DFT results

We ran GGA-PBE on beta1-ZnNi (space group No. 123) and found that its volume per atom is 12.2 Å³ per atom. In experiments on ZnNi (P4/mmm), the volume is 12.19 Å³/atom (diffraction).

When Li2TiWF12 (space group R-3m) (-3% biaxial strain in the (0001) plane) is calculated with PET-MAD-S 1.6+D3(BJ) (machine-learned potential), the volume per atom is 14.7 Å³ per atom.

When ZrV4CN4 (space group No. 160) (at 7.5 GPa) is calculated with SevenNet-l3i5 (machine-learned potential), the volume per atom is 9.2 Å³ per atom.

We ran r²SCAN on B8 MgTe (+2% biaxial strain in the (10-10) plane) and found that its volume per atom is 27.0 Å³ per atom. Experimentally, unstrained MgTe (P63mc) has a volume of 32.42 Å³/atom (diffraction).

When ordered Ge0.625Si0.375 (space group No. 156) (+2% biaxial strain in the (0001) plane) is calculated with GFN1-xTB (tight binding), the volume per atom is 24.1 Å³ per atom.

When V3NiSrO8 (space group No. 166) is calculated with PBE+U, the volume per atom is 14.2 Å³ per atom.

We ran GGA-PBE on MoNb5C3N3 (space group No. 156) (-1.5% biaxial strain in the (0001) plane) and found that its volume per atom is 10.6 Å³ per atom.

When ordered Cd0.75Zn0.25S (space group No. 6) (-1% biaxial strain in the (001) plane) is calculated with GGA-PBEsol, the volume per atom is 23.0 Å³ per atom.

When NiIrRu2Si8 (space group No. 160) (at 10 GPa) is calculated with GGA-PBE, the volume per atom is 14.0 Å³ per atom.

When MoCrN2 (space group No. 25) is calculated with GGA-PBE, the volume per atom is 9.2 Å³ per atom.

We ran PET-OMAD-S (machine-learned potential) on MoZrC2 (space group No. 123) (+1.5% uniaxial strain along [001]) and found that its volume per atom is 11.4 Å³ per atom.

When InAlN2 (space group R-3m) is calculated with PET-OMAD-S (machine-learned potential), the volume per atom is 10.4 Å³ per atom.

When GaTi2 (space group No. 194) (-1% uniaxial strain along [11-20]) is calculated with PET-OMat-S (machine-learned potential), the volume per atom is 16.1 Å³ per atom. As measured, unstrained GaTi2 (P63/mmc) has a volume of 16.15 Å³/atom (diffraction).

We ran GGA-PBE on Zn3Mg2S4Se (space group No. 160) and found that its volume per atom is 22.0 Å³ per atom.

When Y5GaN6 (space group No. 8) is calculated with GGA-PBE, the volume per atom is 16.5 Å³ per atom.

We ran CHGNet 0.3.0 (machine-learned potential) on K2NiF4-type SnSr2O4 (space group No. 139) (-2% biaxial strain in the (001) plane) and found that its volume per atom is 15.0 Å³ per atom.

When Si3P4 (space group P63/m) is calculated with GGA-PBE, the volume per atom is 21.8 Å³ per atom.

When ThNa2N2 (space group No. 147) (at 6 GPa) is calculated with PET-OMat-S (machine-learned potential), the volume per atom is 15.0 Å³ per atom.

We ran GGA-PBEsol on SnTi2Pb3O9 (space group No. 99) and found that its volume per atom is 12.9 Å³ per atom.

When ordered PtIn1.5Ga0.5 (space group No. 115) (-1% uniaxial strain along [100]) is calculated with MACE-MPA-0 (machine-learned potential), the volume per atom is 21.6 Å³ per atom.

We ran DFT-LDA on SnCu3 (space group No. 164) (at 2 GPa) and found that its volume per atom is 14.3 Å³ per atom. In the lab, SnCu3 (Cmcm) at ambient pressure shows a volume of 14.27 Å³/atom (293 K, diffraction).

When YTe (space group No. 194) is calculated with r²SCAN, the volume per atom is 29.6 Å³ per atom. When YTe (Fm-3m) is measured, the volume is 28.30 Å³/atom (diffraction).

We ran GGA-PBEsol on NbMoO4 (space group Pmn21) and found that its volume per atom is 11.2 Å³ per atom.

When ZrMoN2 (space group P-6m2) (-0.5% biaxial strain in the (0001) plane) is calculated with GGA-PBEsol, the volume per atom is 12.5 Å³ per atom.